BiSbSe2Te (space group R3m, rhombohedral), -0.75% biaxial strain parallel to (0001)
functional: DFT (LDA)
cell volume per atom: 28 A^3/atom

hexagonal K2CO3
functional: SevenNet-0+D3(BJ) (machine-learned potential)
cell volume per atom: 17 A^3/atom
experiment: K2CO3 (P21/c): volume = 15.66 Å³/atom (diffraction)

Ni2Co2Zr3Sr3 (space group Cm, monoclinic)
functional: DFT (PBEsol)
cell volume per atom: 23 A^3/atom

In6PAs4Sb (space group P3m1), -1.2% uniaxial strain along [0001]
functional: PET-OMat-S (machine-learned potential)
cell volume per atom: 30 A^3/atom

Mg3CuO4 (space group Pm-3m)
functional: LAK
cell volume per atom: 9 A^3/atom

Nb2YLaO8 (space group P2, monoclinic), +1.5% biaxial strain parallel to (100)
functional: PET-OMat-S (machine-learned potential)
cell volume per atom: 14 A^3/atom

Sr2ZrRuO6 (space group C2/m), -1.6% uniaxial strain along [001]
functional: DFT (PBE)
cell volume per atom: 13 A^3/atom

wurtzite InP
functional: DFT (PBEsol)
cell volume per atom: 25 A^3/atom
experiment: InP (F-43m): volume = 25.27 Å³/atom (diffraction)